Relaxed structures from a DFT study of interstitial Au in MgF2 (P42/mnm)

They can include metastable forms and reference structures, such as a clean host or a free molecule. Learned potentials proposed many of the starting structures, and made any amorphous part.

A periodic cell (AuF128Mg64, charge +1), relaxed in r2SCAN:
193
Lattice="-9.2388 -9.2388 0 9.2388 -9.2388 0 0 -9.2388 12.1788" pbc="T T T"
F 1.363 -17.063 0.003
F -1.443 -15.2 0.003
F 3.109 -15.215 0.006
Mg 4.606 -13.863 0.002
Mg 0.006 -13.842 0.002
F 1.412 -12.46 0.002
F -3.173 -12.399 0.003
F -6.303 -10.58 0.007
F -1.399 -10.603 0.002
F 3.217 -10.621 0.003
F 7.811 -10.629 0.003
Mg 0.025 -9.19 0
Mg 4.614 -9.216 0.003
Mg 9.186 -9.216 0.003
Au -4.771 -8.202 0.042
F 1.43 -7.818 0.001
F 5.988 -7.775 0.003
F 3.189 -5.966 0.001
F -1.393 -5.927 0
Mg 4.646 -4.727 0.004
Mg -0.012 -4.594 0.002
F -3.216 -3.245 0.003
F 1.382 -3.241 0.002
F -5.401 -12.72 1.38
F -0.944 -17.534 1.515
Mg -2.317 -16.142 1.537
F -3.717 -14.72 1.547
F 0.846 -14.74 1.532
F 3.722 -12.95 1.52
F -0.869 -12.934 1.532
Mg 2.322 -11.545 1.523
Mg 6.909 -11.542 1.522
F 0.906 -10.16 1.52
F 5.518 -10.134 1.516
F 3.717 -8.285 1.519
Mg 2.302 -6.91 1.534
F -3.732 -5.613 1.494
F 0.892 -5.519 1.526
F -0.894 -3.674 1.536
Mg 2.165 -16.126 1.585
Mg -7.092 -11.536 1.578
Mg -2.125 -11.515 1.622
F -3.723 -10.327 1.605
F -8.422 -10.131 1.555
F -0.77 -8.27 1.59
Mg -2.197 -6.904 1.55
F -5.853 -8.356 1.928
F -3.228 -17.051 3.044
Mg 4.612 -13.877 3.038
F 1.405 -12.452 3.046
F 6.019 -12.483 3.029
F -6.032 -10.698 3.049
F 3.214 -10.617 3.039
F 7.801 -10.618 3.041
Mg 4.616 -9.219 3.036
F -3.201 -7.883 3.001
F 3.213 -5.918 3.008
Mg -0.071 -18.439 3.071
F 1.238 -16.978 3.12
F -1.418 -15.225 3.058
F 3.155 -15.21 3.056
Mg 0.007 -13.851 3.088
Mg -4.6 -13.789 3.068
F -7.84 -12.49 3.077
F -3.149 -12.454 3.058
F -1.348 -10.594 3.118
Mg -4.634 -9.272 3.11
Mg 0.077 -9.216 3.083
F 1.457 -7.818 3.065
F -1.412 -5.993 3.078
Mg -0.018 -4.616 3.06
F 0.902 -19.368 4.55
F 3.725 -8.287 4.55
F -0.957 -17.558 4.598
F 3.701 -17.566 4.615
Mg 2.3 -16.158 4.589
Mg -2.328 -16.144 4.58
F 5.51 -14.793 4.552
F -3.722 -14.745 4.568
F 0.908 -14.743 4.603
F -5.515 -12.912 4.576
F -0.903 -12.924 4.585
F 3.726 -12.933 4.557
F 8.326 -12.927 4.564
Mg -6.944 -11.536 4.6
Mg -2.293 -11.533 4.62
Mg 2.322 -11.547 4.564
Mg 6.915 -11.542 4.551
F -3.711 -10.158 4.6
F 0.934 -10.141 4.595
F 5.515 -10.145 4.551
F -0.894 -8.312 4.572
Mg -2.323 -6.946 4.572
Mg 2.333 -6.885 4.568
F 0.906 -5.52 4.565
F 1.399 -21.692 6.098
F -1.396 -19.861 6.064
F 3.22 -19.868 6.103
Mg 0.005 -18.457 6.084
Mg 4.612 -18.468 6.124
F -3.23 -17.071 6.093
F 1.405 -17.058 6.112
F 6.008 -17.074 6.089
F -6.02 -15.228 6.089
F -1.42 -15.234 6.099
F 3.222 -15.226 6.095
F 7.818 -15.238 6.081
Mg -4.617 -13.847 6.108
Mg -0.007 -13.845 6.108
Mg 4.625 -13.845 6.074
Mg 9.228 -13.847 6.077
F -3.214 -12.458 6.111
F 1.405 -12.451 6.088
F 6.026 -12.457 6.074
F -1.399 -10.622 6.122
F 3.221 -10.625 6.082
Mg 0.005 -9.221 6.099
Mg 4.613 -9.225 6.061
F 1.404 -7.822 6.072
F -0.905 -22.165 7.602
Mg -2.292 -20.768 7.565
Mg 2.32 -20.787 7.62
F -3.71 -19.394 7.585
F 0.936 -19.377 7.587
F -5.536 -17.563 7.57
F -0.89 -17.545 7.609
F 3.727 -17.524 7.635
Mg -6.941 -16.158 7.595
Mg -2.32 -16.18 7.607
Mg 2.336 -16.12 7.615
Mg 6.912 -16.147 7.603
F -3.729 -14.792 7.629
F 0.909 -14.755 7.62
F -8.336 -14.747 7.582
F 5.518 -14.746 7.613
F -5.515 -12.933 7.625
F -0.907 -12.921 7.62
F 3.73 -12.908 7.61
Mg -2.325 -11.543 7.633
Mg 2.302 -11.531 7.586
F -3.725 -10.147 7.634
F 0.901 -10.132 7.634
F -0.953 -8.319 7.587
Mg 0.008 -23.092 9.098
F -3.148 -21.689 9.127
F 1.404 -21.691 9.139
F 3.212 -19.856 9.145
F -1.346 -19.828 9.066
Mg -4.627 -18.5 9.077
Mg 0.08 -18.45 9.098
Mg 4.617 -18.459 9.148
F 1.463 -17.057 9.116
F 6.011 -17.052 9.139
F -7.988 -16.988 9.07
F -6.088 -15.204 9.125
F -1.411 -15.22 9.097
F 7.82 -15.225 9.126
Mg -4.629 -13.877 9.143
Mg -0.012 -13.849 9.123
Mg 4.644 -13.789 9.114
F 1.408 -12.489 9.109
F 3.207 -10.686 9.141
F -1.439 -10.617 9.144
Mg -0.069 -9.201 9.114
F -3.192 -17.117 9.174
F 3.215 -15.152 9.178
F -3.219 -12.486 9.155
F -5.809 -17.57 10.275
Mg -2.122 -20.751 10.561
F -3.716 -19.553 10.582
F -0.759 -17.497 10.587
Mg 2.304 -16.151 10.65
Mg -7.062 -16.129 10.602
Mg -2.192 -16.135 10.62
Mg 6.921 -16.141 10.648
F 5.521 -14.716 10.637
F -0.892 -12.911 10.646
Mg 2.147 -11.529 10.609
F 0.817 -10.129 10.631
F 0.849 -23.984 10.654
F -0.869 -22.173 10.652
F 3.723 -22.188 10.663
Mg 2.322 -20.783 10.661
F 0.905 -19.399 10.661
F 5.518 -19.375 10.669
F 3.719 -17.526 10.665
F 8.296 -17.533 10.669
F -3.737 -14.853 10.687
F 0.892 -14.76 10.655
Mg -2.33 -11.543 10.662
F 3.845 -12.703 10.815
Mg -4.512 -20.251 12.175
F -2.651 -17.23 12.163

A periodic cell (AuF128Mg64, atomic moments summing to 0.7 μB), relaxed in r2SCAN:
193
Lattice="-9.2388 -9.2388 0 9.2388 -9.2388 0 0 -9.2388 12.1788" pbc="T T T"
F 1.397 -12.457 0.001
F 1.402 -7.845 -0.001
F -1.397 -6.016 0.01
F 3.225 -6.038 0.002
F -3.22 -3.238 0.009
Au -6.906 -9.245 0.738
F -0.937 -17.596 1.533
Mg -2.314 -16.16 1.517
F -3.697 -14.771 1.508
F -0.924 -12.952 1.508
F 3.705 -12.966 1.523
Mg -2.309 -11.566 1.516
Mg 2.309 -11.553 1.52
Mg 6.933 -11.551 1.539
F 0.908 -10.157 1.518
F 5.519 -10.162 1.515
F -3.687 -10.129 1.533
F -0.895 -8.329 1.517
F 3.714 -8.338 1.519
Mg -2.312 -6.942 1.541
Mg 2.315 -6.94 1.522
F -3.709 -5.532 1.536
F 0.918 -5.527 1.524
F -0.906 -3.719 1.537
Mg 2.342 -15.987 1.594
F 0.915 -14.691 1.552
F -5.54 -13.037 1.554
Mg -6.962 -11.734 1.591
F -8.679 -10.523 1.698
F -5.184 -7.933 1.726
F -3.217 -17.078 3.044
F -1.402 -15.255 3.039
F -3.222 -12.467 3.04
F -1.402 -10.65 3.042
F 3.224 -10.644 3.037
Mg -0.002 -9.245 3.041
Mg 4.626 -9.247 3.041
F 1.4 -7.849 3.038
Mg -0.055 -18.499 3.08
F 1.371 -17.045 3.062
F 3.168 -15.144 3.142
Mg -4.602 -13.894 3.057
Mg -0.022 -13.829 3.056
Mg 4.636 -13.843 3.062
F -7.8 -12.568 3.136
F 6.022 -12.471 3.05
F 1.393 -12.446 3.051
F -5.996 -10.681 3.069
F 7.72 -10.596 3.108
Mg -4.57 -9.223 3.081
F -3.095 -7.898 3.111
F -1.398 -6.021 3.051
F 3.229 -6.044 3.053
Mg -0.012 -4.65 3.062
F 0.904 -19.402 4.578
F -0.914 -17.564 4.591
F 3.708 -17.562 4.581
Mg -2.305 -16.169 4.568
Mg 2.291 -16.165 4.598
F -3.701 -14.781 4.576
F 0.885 -14.765 4.576
F 5.537 -14.782 4.571
F -5.512 -12.962 4.577
F 8.323 -12.951 4.57
F -0.92 -12.94 4.576
F 3.733 -12.923 4.583
Mg -6.917 -11.56 4.599
Mg -2.317 -11.553 4.567
Mg 6.901 -11.564 4.591
Mg 2.318 -11.546 4.563
F -3.71 -10.161 4.592
F 0.914 -10.158 4.558
F 5.5 -10.165 4.577
F -0.876 -8.328 4.579
F 3.711 -8.332 4.558
Mg -2.279 -6.93 4.591
Mg 2.307 -6.945 4.564
F 0.893 -5.566 4.583
F -1.41 -19.88 6.093
F 3.224 -19.879 6.1
Mg -0.006 -18.491 6.101
Mg 4.62 -18.476 6.101
F -3.218 -17.083 6.084
F 1.388 -17.086 6.099
F -6.019 -15.265 6.081
F -1.4 -15.256 6.088
F 3.208 -15.262 6.105
Mg -4.618 -13.868 6.094
Mg -0.004 -13.855 6.093
Mg 4.616 -13.875 6.086
F -7.833 -12.466 6.104
F -3.221 -12.466 6.087
F 1.403 -12.462 6.08
F 6.011 -12.476 6.099
F -1.401 -10.644 6.085
F 3.215 -10.634 6.086
Mg 0.009 -9.254 6.08
Mg 4.615 -9.237 6.077
F 1.409 -7.857 6.087
F -3.21 -7.85 6.095
F -1.389 -6.02 6.101
Mg 0.003 -4.619 6.086
F -0.916 -22.186 7.594
Mg -2.318 -20.795 7.608
Mg 2.316 -20.784 7.617
F -3.708 -19.391 7.59
F 0.917 -19.388 7.609
F -5.53 -17.564 7.591
F -0.911 -17.575 7.615
F 3.697 -17.581 7.609
Mg -6.935 -16.172 7.596
Mg -2.303 -16.169 7.6
Mg 2.298 -16.184 7.618
Mg 6.938 -16.178 7.61
F -8.328 -14.77 7.603
F -3.705 -14.773 7.606
F 0.907 -14.774 7.61
F 5.536 -14.787 7.593
F -5.529 -12.953 7.611
F -0.915 -12.953 7.606
F 3.709 -12.962 7.603
Mg -2.316 -11.556 7.602
Mg 2.32 -11.557 7.595
F -3.712 -10.154 7.615
F 0.915 -10.163 7.596
F -0.907 -8.34 7.595
Mg -0.008 -23.074 9.106
F -3.22 -21.717 9.126
F 1.39 -21.672 9.118
F -1.37 -19.909 9.113
F 3.22 -19.881 9.139
Mg -4.609 -18.468 9.092
Mg 0.005 -18.492 9.133
Mg 4.611 -18.479 9.132
F -7.841 -17.087 9.12
F -3.208 -17.064 9.115
F 1.395 -17.089 9.138
F 5.989 -17.063 9.115
F -6.011 -15.262 9.102
F -1.39 -15.253 9.119
F 3.229 -15.3 9.117
F 7.842 -15.256 9.126
Mg -4.618 -13.87 9.128
Mg -0.001 -13.859 9.127
Mg 4.629 -13.899 9.105
F -3.228 -12.475 9.119
F 1.391 -12.465 9.101
F -1.407 -10.665 9.118
F 3.227 -10.643 9.12
Mg -0.005 -9.26 9.099
F -3.596 -19.352 10.549
F 0.962 -23.892 10.586
Mg -2.286 -20.811 10.634
F 5.515 -19.4 10.643
F -0.894 -17.568 10.645
F 8.222 -17.619 10.562
F -5.473 -17.536 10.622
Mg -2.278 -16.156 10.637
Mg 6.908 -16.161 10.637
Mg -6.943 -16.122 10.616
F 3.655 -13.083 10.582
Mg -2.338 -11.575 10.638
Mg 2.327 -11.611 10.614
F 0.865 -10.19 10.629
F -0.914 -22.195 10.65
F 3.716 -22.195 10.651
Mg 2.308 -20.798 10.656
F 0.909 -19.399 10.66
F 3.709 -17.573 10.659
Mg 2.311 -16.172 10.655
F -3.703 -14.776 10.655
F 0.908 -14.772 10.651
F 5.535 -14.773 10.65
F -0.915 -12.956 10.654
F 1.018 -25.967 11.997
F -5.626 -20.256 11.988
F 7.758 -19.881 12.148
Mg -4.418 -18.523 12.095
Mg 9.056 -18.456 12.11
F -3.135 -17.09 12.149
F -1.4 -24.506 12.162
F 3.197 -24.477 12.164
Mg 0.009 -23.11 12.16
F -3.22 -21.698 12.159
F -1.415 -19.872 12.172
F 3.22 -19.887 12.177
Mg 0.003 -18.481 12.175
Mg 4.618 -18.489 12.173
F 6.029 -17.092 12.173
Mg -4.608 -13.863 12.177
Mg -0.008 -13.868 12.178
Mg 4.609 -13.855 12.159
F 1.42 -12.488 12.164

A periodic cell (AuF128Mg64, charge +2, atomic moments summing to 1 μB), relaxed in r2SCAN with forces of up to 0.30 eV/Å left:
193
Lattice="-9.2388 -9.2388 0 9.2388 -9.2388 0 0 -9.2388 12.1788" pbc="T T T"
F -1.459 -15.202 0.002
F 3.13 -15.223 0.001
Mg -0.031 -13.826 0.002
F -3.119 -12.515 0
F 1.406 -12.478 0.001
Mg -4.576 -11.298 0.002
F -6.303 -10.59 0.002
F -1.414 -10.635 0.001
F 3.208 -10.637 0.002
Mg 9.213 -9.253 0.002
Mg 0.03 -9.243 0.001
Mg 4.619 -9.245 0.001
Au -5.165 -8.384 0.01
F -7.652 -7.938 0
F -3.1 -7.893 0.002
F 1.417 -7.86 0.002
F 6.012 -7.808 0.002
F -1.43 -6.031 0.002
F 3.18 -6.012 0.002
Mg 4.679 -4.853 0.002
Mg -0.036 -4.661 0.002
Mg -4.613 -4.613 0.002
F -3.188 -3.269 0.002
F 1.382 -3.28 0.001
F -1.404 -1.406 0.002
F -5.38 -12.734 1.321
F -0.864 -17.522 1.497
Mg -2.293 -16.178 1.538
F 0.822 -14.769 1.507
F 3.722 -12.963 1.517
Mg 2.318 -11.559 1.524
Mg 6.928 -11.561 1.52
F -3.785 -10.353 1.507
F -8.393 -10.152 1.546
F 0.886 -10.183 1.531
F 5.531 -10.163 1.504
F -0.878 -8.336 1.526
F 3.726 -8.311 1.516
Mg 2.295 -6.952 1.529
F -3.77 -5.634 1.51
F 0.884 -5.561 1.52
F -0.887 -3.711 1.53
Mg 2.199 -16.05 1.631
F -3.715 -14.776 1.572
F -0.869 -12.938 1.551
Mg -7.117 -11.594 1.586
Mg -2.141 -11.529 1.614
Mg -2.265 -6.938 1.564
F -5.57 -8.206 1.972
F -3.192 -17.099 3.038
F -3.169 -12.462 3.047
F 1.416 -12.49 3.041
F 6.039 -12.499 3.022
F -6.036 -10.691 3.01
F 3.218 -10.641 3.032
F 7.826 -10.631 3.03
Mg 4.63 -9.253 3.023
F -3.16 -7.955 3.037
F 1.427 -7.844 3.046
F 3.207 -5.941 2.996
Mg -0.038 -18.461 3.072
F 1.349 -17.05 3.081
F -1.406 -15.252 3.054
F 3.145 -15.178 3.095
Mg 0.008 -13.873 3.09
Mg 4.621 -13.864 3.051
Mg -4.58 -13.843 3.088
F -7.822 -12.538 3.087
F -1.393 -10.601 3.117
Mg 0.036 -9.228 3.07
F -1.422 -6.031 3.064
Mg -0.019 -4.661 3.06
Mg -4.555 -9.361 3.163
F 0.918 -19.399 4.546
F 5.508 -14.82 4.547
Mg 6.935 -11.565 4.545
F 5.526 -10.177 4.537
F 3.731 -8.31 4.526
F -0.908 -17.568 4.589
F 3.731 -17.604 4.61
Mg -2.307 -16.179 4.577
Mg 2.324 -16.188 4.614
F -3.708 -14.781 4.575
F 0.903 -14.798 4.593
F -0.891 -12.954 4.583
F 8.341 -12.956 4.557
F -5.494 -12.927 4.565
F 3.738 -12.936 4.57
Mg -6.93 -11.562 4.604
Mg -2.277 -11.578 4.633
Mg 2.319 -11.564 4.557
F -3.702 -10.225 4.65
F 0.92 -10.169 4.571
F -0.885 -8.326 4.58
Mg -2.314 -6.964 4.585
Mg 2.33 -6.921 4.552
F 0.902 -5.563 4.563
Mg 4.617 -9.252 6.03
F -1.379 -19.889 6.056
F 3.215 -19.882 6.106
Mg 0.022 -18.491 6.09
F -3.216 -17.108 6.083
F 1.43 -17.102 6.117
F -6.012 -15.255 6.07
F -1.415 -15.259 6.097
F 3.228 -15.252 6.113
F 7.821 -15.258 6.085
Mg -4.606 -13.873 6.109
Mg 0.004 -13.879 6.108
Mg 4.632 -13.869 6.073
F -7.827 -12.485 6.099
F -3.19 -12.503 6.121
F 1.412 -12.483 6.083
F 6.048 -12.498 6.06
F -1.383 -10.65 6.126
F 3.213 -10.638 6.077
Mg 0.017 -9.251 6.092
F -3.219 -7.868 6.1
F 1.427 -7.865 6.065
Mg 0.002 -4.641 6.074
Mg 4.617 -18.493 6.151
Mg -2.276 -20.815 7.549
F -3.701 -19.461 7.531
F -0.893 -22.193 7.599
Mg 2.32 -20.805 7.625
F 0.923 -19.409 7.611
F -5.509 -17.601 7.572
F -0.882 -17.564 7.602
Mg -6.919 -16.189 7.567
Mg -2.311 -16.204 7.597
Mg 2.332 -16.158 7.63
Mg 6.927 -16.177 7.606
F -8.339 -14.799 7.589
F -3.73 -14.825 7.636
F 0.905 -14.8 7.62
F 5.529 -14.776 7.609
F -0.897 -12.955 7.625
F -5.501 -12.939 7.612
F 3.744 -12.921 7.617
Mg -2.305 -11.566 7.637
Mg 2.307 -11.557 7.578
F -3.713 -10.178 7.645
F 0.914 -10.159 7.636
F -0.912 -8.328 7.594
F 3.731 -17.55 7.656
Mg -4.555 -18.597 9.018
Mg 0.006 -23.111 9.092
F -3.17 -21.697 9.134
F 1.415 -21.73 9.141
F -1.392 -19.837 9.066
Mg 0.039 -18.466 9.112
F -3.158 -17.194 9.145
F -7.888 -17.052 9.102
F 1.428 -17.081 9.136
F 6.044 -17.099 9.145
F -1.421 -15.269 9.118
F 7.829 -15.25 9.129
F -6.096 -15.178 9.086
Mg -4.618 -13.865 9.132
Mg -0.018 -13.899 9.123
Mg 4.655 -13.836 9.097
F 1.417 -12.535 9.095
Mg -0.042 -9.222 9.11
F 3.218 -19.882 9.15
Mg 4.63 -18.493 9.158
F 3.206 -15.177 9.187
F -3.199 -12.501 9.16
F 3.199 -10.684 9.173
F -1.414 -10.632 9.153
F -5.565 -17.438 10.209
F -0.868 -22.176 10.632
Mg -2.141 -20.766 10.568
Mg -2.264 -16.177 10.619
Mg 6.943 -16.177 10.644
Mg -7.041 -16.049 10.551
F 5.522 -14.773 10.61
Mg 2.121 -11.592 10.597
F 0.845 -10.151 10.636
F 0.819 -24.008 10.675
F 3.723 -22.202 10.665
Mg 2.318 -20.799 10.659
F -3.786 -19.59 10.676
F 0.887 -19.422 10.651
F 5.531 -19.402 10.678
F -0.876 -17.574 10.656
F 3.725 -17.55 10.666
F 8.373 -17.522 10.686
Mg 2.296 -16.191 10.653
F -3.772 -14.875 10.672
F 0.884 -14.801 10.662
F -0.887 -12.951 10.653
Mg -2.311 -11.562 10.662
F 3.859 -12.732 10.854

A periodic cell (AuF128Mg64, charge +3), relaxed in r2SCAN with forces of up to 0.22 eV/Å left:
193
Lattice="-9.2388 -9.2388 0 9.2388 -9.2388 0 0 -9.2388 12.1788" pbc="T T T"
F 1.27 -16.908 0
F -1.383 -15.267 0.001
Mg -0.085 -13.786 0.001
Mg 4.721 -13.747 0.001
F -3.242 -12.424 0.001
F 1.302 -12.374 0
F 6.048 -12.4 0
F -1.35 -10.745 0
F 3.206 -10.665 0.001
F -5.858 -10.57 0.001
Mg -2.544 -9.276 0
Mg 0.241 -9.297 -0.001
Mg 4.614 -9.233 0
Mg 9.19 -9.229 0
Au -5.635 -8.616 0.001
F 1.377 -7.781 0
F 6.006 -7.817 0
F -3.275 -7.57 0
F -5.796 -6.591 0.006
F -1.344 -5.983 -0.001
F 3.238 -6.023 0.001
Mg 0.054 -4.557 0.001
Mg 4.622 -4.643 0.001
F 1.451 -3.114 0.001
F -1.34 -1.425 0
F -1.134 -8.479 1.321
F -0.905 -17.581 1.533
Mg -2.319 -16.166 1.527
F -3.683 -14.723 1.534
F 0.902 -14.627 1.493
F 3.616 -13.062 1.46
F -5.526 -12.936 1.507
Mg 2.304 -11.57 1.532
Mg 6.949 -11.527 1.53
F 5.551 -10.133 1.502
F -8.19 -10.04 1.493
F -3.543 -10.048 1.484
F 3.672 -8.349 1.511
Mg 2.321 -6.907 1.524
F -3.717 -5.463 1.519
F 0.948 -5.472 1.514
F -0.902 -3.713 1.524
F -0.963 -12.984 1.56
Mg -2.359 -11.701 1.616
Mg -6.941 -11.591 1.609
F 0.917 -10.135 1.572
Mg -2.266 -6.743 1.574
Mg 2.047 -16.068 1.703
F -5.752 -8.423 1.912
F -3.235 -17.066 3.031
F -1.364 -15.28 3.038
F 3.192 -15.277 3.042
F 1.373 -12.445 3.045
F 5.985 -12.447 3.007
F -1.424 -10.679 3.044
F 3.248 -10.69 3.022
F 7.879 -10.672 3.029
Mg 4.62 -9.247 3.02
F -3.217 -7.812 2.984
F 1.302 -7.815 2.985
F 3.215 -6.036 3.036
Mg -0.026 -18.495 3.076
F 1.292 -17.031 3.145
Mg -4.643 -13.884 3.072
Mg -0.019 -13.838 3.098
Mg 4.585 -13.837 3.066
F -7.856 -12.425 3.081
F -3.292 -12.438 3.12
F -5.907 -10.707 3.052
Mg -0.028 -9.275 3.081
F -1.341 -6.038 3.08
Mg 0.022 -4.605 3.063
Mg -4.478 -9.334 3.177
F 5.521 -14.779 4.535
Mg 6.923 -11.565 4.544
F 5.551 -10.142 4.529
F 3.67 -8.356 4.519
Mg 2.286 -6.951 4.535
F 0.956 -19.37 4.554
F -0.946 -17.606 4.583
F 3.728 -17.602 4.575
Mg -2.308 -16.176 4.56
Mg 2.323 -16.184 4.646
F -3.693 -14.767 4.566
F 0.941 -14.755 4.574
F -5.555 -12.981 4.584
F -0.929 -12.97 4.59
F 3.676 -12.976 4.571
F 8.311 -12.973 4.556
Mg -6.91 -11.552 4.61
Mg -2.295 -11.583 4.641
Mg 2.308 -11.548 4.565
F 0.911 -10.147 4.564
F -0.961 -8.369 4.553
Mg -2.317 -6.929 4.6
F 0.932 -5.522 4.561
F -3.638 -10.155 4.672
F 6.005 -12.475 6.049
Mg 4.619 -9.234 6.021
F 1.381 -21.685 6.099
F -1.364 -19.918 6.054
Mg -0.002 -18.495 6.084
F -3.245 -17.062 6.08
F 1.379 -17.085 6.125
F 5.988 -17.061 6.1
F -5.997 -15.301 6.055
F -1.381 -15.278 6.084
F 3.243 -15.297 6.125
Mg -4.62 -13.884 6.092
Mg 0.008 -13.866 6.106
Mg 4.619 -13.878 6.089
F -3.236 -12.478 6.13
F 1.381 -12.442 6.081
F -1.369 -10.678 6.127
F -5.998 -10.649 6.111
F 3.242 -10.645 6.069
Mg -0.007 -9.255 6.095
F 1.379 -7.849 6.055
F -1.385 -6.041 6.096
Mg 0.007 -4.631 6.074
Mg 4.614 -18.474 6.158
Mg -2.291 -20.822 7.538
F -3.632 -19.391 7.507
Mg -6.917 -16.188 7.534
F -0.929 -22.212 7.59
Mg 2.308 -20.793 7.615
F 0.915 -19.387 7.616
F -5.509 -17.603 7.605
F -0.957 -17.608 7.627
Mg -2.312 -16.168 7.58
Mg 2.288 -16.187 7.643
Mg 6.926 -16.176 7.62
F -8.3 -14.759 7.607
F -3.717 -14.783 7.645
F 0.935 -14.756 7.619
F 5.545 -14.764 7.614
F -5.563 -12.982 7.61
F -0.929 -12.971 7.624
F 3.683 -12.977 7.597
Mg -2.319 -11.566 7.635
Mg 2.329 -11.548 7.569
F 0.951 -10.13 7.624
F -0.95 -8.366 7.598
F 3.667 -17.598 7.662
F -3.691 -10.143 7.651
Mg -4.476 -18.573 9.003
F -7.946 -17.036 9.034
Mg -0.019 -23.08 9.083
F -3.291 -21.673 9.059
F 1.372 -21.686 9.135
F -1.419 -19.919 9.136
Mg -0.024 -18.514 9.098
F 6 -17.066 9.15
F -6.048 -15.281 9.138
F -1.338 -15.276 9.1
F 3.218 -15.275 9.144
F 7.873 -15.282 9.142
Mg 4.596 -13.881 9.108
Mg -4.654 -13.842 9.115
Mg 0.024 -13.84 9.117
F 1.382 -12.42 9.1
F 3.332 -10.706 9.127
Mg -0.029 -9.256 9.103
F 3.249 -19.934 9.158
Mg 4.618 -18.489 9.161
F -3.213 -17.053 9.194
F 1.303 -17.052 9.194
F -3.253 -12.451 9.173
F -1.362 -10.672 9.15
F -5.746 -17.658 10.268
Mg -7.195 -16.071 10.476
F -0.964 -22.226 10.62
Mg -2.358 -20.94 10.564
Mg 2.304 -20.811 10.648
F 0.92 -19.374 10.608
F 8.333 -17.58 10.646
Mg -2.265 -15.983 10.604
F 5.557 -14.72 10.647
Mg 2.3 -11.589 10.573
Mg -2.291 -11.527 10.65
F 0.901 -23.868 10.687
F 3.615 -22.304 10.72
F 5.549 -19.375 10.678
F -3.541 -19.288 10.694
F 3.67 -17.59 10.669
Mg 6.918 -16.166 10.653
Mg 2.323 -16.145 10.656
F -3.717 -14.704 10.662
F 0.95 -14.709 10.665
F -0.902 -12.952 10.657
F 3.712 -12.935 10.673
F 1.049 -10.039 10.687
F -1.131 -17.718 10.857

A periodic cell (AuF52Mg26, charge +3), relaxed in r2SCAN with forces of up to 0.33 eV/Å left:
79
Lattice="9.2388 0 -3.0447 0 4.6194 -9.1341 4.6194 9.2388 0" pbc="T T T"
Mg 6.945 6.956 -10.664
F 8.401 10.12 -10.707
Mg 11.35 11.609 -10.653
F 9.975 12.961 -10.667
F 8.367 5.646 -10.591
F 10.087 8.176 -10.625
Mg 4.445 11.514 -9.353
Mg 9.203 4.562 -9.205
F 1.385 6.032 -9.216
F 3.136 7.868 -9.17
Mg 4.727 8.889 -9.164
Mg 9.251 9.182 -9.158
F 10.659 10.549 -9.166
F 6.101 10.569 -9.218
F 7.763 12.535 -9.188
F 12.37 12.469 -9.191
Mg 4.6 4.673 -9.119
F 6.03 6.042 -9.136
F 7.779 7.894 -9.122
F 3.864 10.316 -7.856
F 5.346 12.793 -7.881
F 5.47 3.679 -7.658
Mg 2.307 6.885 -7.69
F 8.351 10.214 -7.727
Mg 11.474 11.528 -7.66
F 8.441 5.535 -7.613
F 3.76 5.593 -7.606
Mg 6.99 6.891 -7.615
F 10.114 8.233 -7.583
F 12.915 10.166 -7.64
Mg 7.002 11.606 -7.637
F 5.532 8.265 -7.548
F 10.92 5.408 -6.37
Mg 9.172 4.34 -6.24
F 1.465 5.877 -6.186
F 3.168 7.953 -6.235
Mg 9.109 9.405 -6.173
F 6.075 10.621 -6.172
F 7.685 3.224 -6.114
F 3.176 3.307 -6.124
Mg 4.668 4.637 -6.122
F 6.178 5.949 -6.072
F 7.845 7.916 -6.076
Mg 4.596 9.322 -6.149
F 10.596 10.613 -6.132
F 12.164 7.712 -6.034
Au 10.562 6.879 -5.195
Mg 2.38 6.916 -4.834
F 0.786 3.52 -4.714
F 8.813 5.877 -4.728
F 12.892 10.207 -4.684
Mg 2.317 2.335 -4.618
Mg 6.815 2.313 -4.591
F 5.466 3.696 -4.589
F 10.038 3.655 -4.628
F 3.854 5.678 -4.624
Mg 6.834 7.055 -4.606
F 5.367 8.312 -4.566
F 8.328 10.232 -4.58
F 10.118 8.584 -4.425
Mg 9.078 0.331 -3.069
F 1.426 1.379 -3.074
F 7.835 3.227 -3.12
F 3.185 3.281 -3.086
Mg 4.642 4.652 -3.089
F 6.143 6.007 -3.087
F 7.785 7.959 -3.116
Mg 4.606 9.325 -3.082
F 6.04 1.399 -3.025
Mg 9.32 4.495 -2.998
F 10.66 5.891 -2.934
F 12.299 8.088 -2.942
Mg 9.119 9.429 -2.948
Mg 2.286 2.367 -1.581
F 5.542 3.648 -1.629
Mg 7.112 6.92 -1.605
F 3.678 1.029 -1.451
F 5.286 8.181 -1.475
F 3.901 5.542 -1.443
